First-principles data

## In2S3 [C2/m, No. 12]
DFT (LDA) results
mean atomic volume: 22.0 Å^3/atom
measured: In2S3 (R-3c): volume = 21.83 Å³/atom (diffraction)

## Hf2N2Ti [R-3m, No. 166], lattice parameters set to Hf2ZrN2 values
hybrid DFT (HSE06) results
computed band-gap energy: 0.00 eV

## AsLaPt [I4_1md, No. 109]
SevenNet-0 (machine-learned potential) results
remark: without LO-TO splitting
maximum zone-center phonon frequency (no LO-TO splitting): 180 cm⁻¹

## ordered Mg0.25Zn0.5Cd0.25Te0.25S0.25Se0.5 [Pm, No. 6]
DFT (PBEsol) results
remark: doubtful
low-frequency dielectric constant: 10.1

## Ti3PtB4 [Pmmm]
DFT (PBEsol) results
formation enthalpy: -1.05 eV atom⁻¹

## CaCl6Li2Mg [R3, No. 146]
DFT (r2SCAN) results
mean atomic volume: 21.6 Å^3/atom

## YTl2BiSeS3 [Pm]
DFT (r2SCAN) results
lowest ω_opt(Γ) (< 0 if imaginary): 29.44 cm⁻¹
mean high-frequency relative permittivity: 9.143
long-wavelength index of refraction (isotropic average): 3.024

## Si4W3 [I4/mmm, No. 139]
PET-OMat-S (machine-learned potential) results
Voigt–Reuss–Hill shear modulus: 154.7 GPa
VRH Young's modulus: 376.4 GPa
c11: 343.0 GPa
c12: 168.9 GPa
c13: 137.0 GPa
c33: 428.0 GPa

## ClNaO6Ra2 [Fm-3m, No. 225]
DFT (r2SCAN) results
low-frequency dielectric constant: 12.7

## K2Mg3SnP4 [C222]
DFT (PBEsol) results
Voigt–Reuss–Hill shear modulus: 10.91 GPa
VRH Young's modulus: 28.61 GPa
Poisson's ratio (Voigt–Reuss–Hill average): 0.312
longitudinal wave speed cL in a polycrystal: 3.921 km s⁻¹
vt (polycrystal): 2.050 km s⁻¹

## AgPdRhTa [Pmmm, No. 47]
PET-MAD-S 1.6 (machine-learned potential) results
bulk modulus K: 177 GPa

## Al4CuIr2Pt [C222, No. 21]
hybrid DFT (HSE06) results
computed band-gap energy: 0.00 eV

## VFe3 [Pm-3m], +1% uniaxial strain along [111], other dimensions held
DFT (LDA) results
remark: doubtful
net spin moment: 0.96 μB per atom

## S6SnTiZr [P3m1, No. 156]
rVV10 results
remark: doubtful
electron effective mass: 0.88 m_e

## Cd6S3SeTe2 [P3m1, No. 156]
DFT (r2SCAN) results
computed smallest direct gap: 0.327 eV

## Cl4I2InNa3 [P-1, No. 2], biaxial ε∥ = +1%, (001) plane
GLLB-SC results
computed smallest direct gap: 3.869 eV

## ordered In0.5Ga0.5Te [P3m1, No. 156], biaxial ε∥ = +2.4%, (0001) plane
r2SCAN+D3(BJ) results
lowest ω_opt(Γ) (< 0 if imaginary): 17.10 cm⁻¹

## Cu4PdSb [F-43m, No. 216]
DFT (r2SCAN) results
density of states N(E) averaged over approximately EF ± 0.2 eV: 0.385 states/eV per atom

## CeSnO4 [P4/mmm]
r2SCAN+D3(BJ)-ATM results
mean atomic volume: 12.2 Å^3/atom

## HfAuIn [F-43m]
DFT (PBEsol) results
electron effective mass: 0.30 m_e

## AlInN3Sc [P3m1, No. 156]
DFT (LDA) results
electron effective mass: 0.52 m_e

## YCuPb5 [P4/mmm]
PET-OMat-S (machine-learned potential) results
lowest ω_opt(Γ) (< 0 if imaginary): 34.07 cm⁻¹

## scheelite-type MoO4Sr
DFT (PBEsol) results
formation enthalpy: -2.61 eV atom⁻¹
measured: formation enthalpy = -1561.1 kJ/mol (298 K)

## KLaSrF6 [P3]
hybrid DFT (HSE06) results
mean atomic volume: 15.4 Å^3/atom

## In2Ga2AsSbP2 [Pm], at 2 GPa
DFT (r2SCAN) results
mean atomic volume: 24.9 Å^3/atom

## Cr5Se6Ti [P-31m, No. 162]
DFT (LDA) results
remark: doubtful: it includes the strain energy of another functional's geometry
mixing enthalpy with respect to P63/mmc TiSe and P63/mmc CrSe: 20.32 meV/atom

## InSrZn2 [F-43m, No. 216]
DFT (r2SCAN) results
lowest ω_opt(Γ) (< 0 if imaginary): 68.47 cm⁻¹

## Sc2RuNi [Fm-3m]
DFT (LDA) results
lowest ω_opt(Γ) (< 0 if imaginary): 164.6 cm⁻¹

## Cu2IrTi [Fm-3m, No. 225]
PET-OMat-S (machine-learned potential) results
lowest ω_opt(Γ) (< 0 if imaginary): 123.7 cm⁻¹

## CsNaCdTe2 [I-4m2]
DFT (LDA) results
electron effective mass: 0.15 m_e

## ordered In0.5Al0.25Ga0.25As0.5Sb0.5 [Pm, No. 6], biaxial ε∥ = +1.5%, (001) plane
QSGW results
computed smallest direct gap: 0.668 eV

## Hf2PtSe6 [P-3m1]
r2SCAN+D3(BJ) results
lowest ω_opt(Γ) (< 0 if imaginary): 18.88 cm⁻¹